Crystal, Symmetry, System, Theory, Result, experiment
platinum sulfide PtS2, -, sheet, MS2, min. optical phonon freq. at Γ (imag. as negative) 306.4 cm-1, -
cubic Laves phase LaAl2, Fd-3m, -, r²SCAN, min. optical phonon freq. at Γ (imag. as negative) 106.8 cm-1, -
Cu2InN, Cmcm, -, PET-MAD-S 1.6 (machine-learned potential), min. optical phonon freq. at Γ (imag. as negative) -63.83 cm-1, -
CsCl-type AlRu, -, -3% uniaxial strain along [111], GGA-PBEsol, min. optical phonon freq. at Γ (imag. as negative) 314.0 cm-1, -
Al4P2AsSb, P-42m, -, GFN1-xTB (tight binding), min. optical phonon freq. at Γ (imag. as negative) 51.23 cm-1, -
Au2Ga2SbBi3, "Pm, #6", -, MACE-MPA-0 (machine-learned potential), min. optical phonon freq. at Γ (imag. as negative) 24.51 cm-1, -
KBBF (KBe2BO3F2), -, -, GGA-PBE, "min. optical phonon freq. at Γ (imag. as negative) 79.74 cm-1; relative permittivity ε_r (electronic contribution, averaged over directions) 2.159; static refractive index n(0) averaged over directions 1.470; extraordinary minus ordinary refractive index -0.091", "refractive index 1.41 (at 400 nm, along c), size of the birefringence 0.088 (at 400 nm, optically negative)"
Y2CdS4 thiospinel, -, -, GGA-PBEsol, min. optical phonon freq. at Γ (imag. as negative) 52.94 cm-1; extraordinary minus ordinary refractive index 0.000, -
ordered Hf0.5Zr0.5Se2, "P-3m1, #164", -, PET-OMat-S+D3(BJ) (machine-learned potential), min. optical phonon freq. at Γ (imag. as negative) 29.59 cm-1, -
magnesium zinc oxide Mg4Zn3O7, "Imm2, #44", -, MACE-MPA-0+D3(BJ) (machine-learned potential), min. optical phonon freq. at Γ (imag. as negative) 104.2 cm-1, -
lanthanum boride LaB6, "Pm-3m, #221", -, GGA-PBEsol, min. optical phonon freq. at Γ (imag. as negative) 185.4 cm-1, -
intermetallic Pd2CuAg, "C2/m, #12", -, PET-OMat-S (machine-learned potential), min. optical phonon freq. at Γ (imag. as negative) 88.68 cm-1, -
Hg2PI, "P3m1, #156", -, SevenNet-0 (machine-learned potential), min. optical phonon freq. at Γ (imag. as negative) -54.24 cm-1, -
Hg2SeTe, R3m, -, GGA-PBE, min. optical phonon freq. at Γ (imag. as negative) 20.75 cm-1, -
InSc2N3, P-3m1, -, GGA-PBE, min. optical phonon freq. at Γ (imag. as negative) 112.2 cm-1, -
Y2TaNbO8, C2, +1.5% uniaxial strain along [001], MACE-MPA-0 (machine-learned potential), min. optical phonon freq. at Γ (imag. as negative) 103.6 cm-1, -
hafnium molybdenum niobium nitride Hf2MoNbN4, "P-6m2, #187", -, PET-MAD-S 1.6 (machine-learned potential), min. optical phonon freq. at Γ (imag. as negative) 88.16 cm-1, -
niobium phosphide NbP, "I41md, #109", -0.8% biaxial strain in the (001) plane, GGA-PBE, min. optical phonon freq. at Γ (imag. as negative) 180.1 cm-1, -
HgSnCO, "R3m, #160", +1.8% shear strain between [1-100] and [0001], WC, min. optical phonon freq. at Γ (imag. as negative) 36.93 cm-1, -
SiO2, "C2/c, #15", "-4.5% uniaxial strain along [010], other dimensions held", GGA-PBEsol, "min. optical phonon freq. at Γ (imag. as negative) 74.93 cm-1; relative permittivity ε_r (electronic contribution, averaged over directions) 2.292; static refractive index n(0) averaged over directions 1.514", "unstrained SiO2 (phase not stated): electronic permittivity 2.3 (from n squared); unstrained SiO2 (quartz, P3121): refractive index 1.553 (at 589.3 nm, 293 K)"
In2AlAsSb2, P3m1, +1% biaxial strain in the (0001) plane, PET-OMat-S (machine-learned potential), min. optical phonon freq. at Γ (imag. as negative) 34.07 cm-1, -
GaBSb2, "P3m1, #156", -, GGA-PBE, min. optical phonon freq. at Γ (imag. as negative) 50.86 cm-1, -
zirconium tin platinum telluride ZrSn2PtTe8, "C2/m, #12", -, PET-OMAD-S (machine-learned potential), min. optical phonon freq. at Γ (imag. as negative) -76.57 cm-1, -
intermetallic TiW, "Cmmm, #65", +1.5% uniaxial strain along [010], EAM (force field), min. optical phonon freq. at Γ (imag. as negative) 88.15 cm-1, -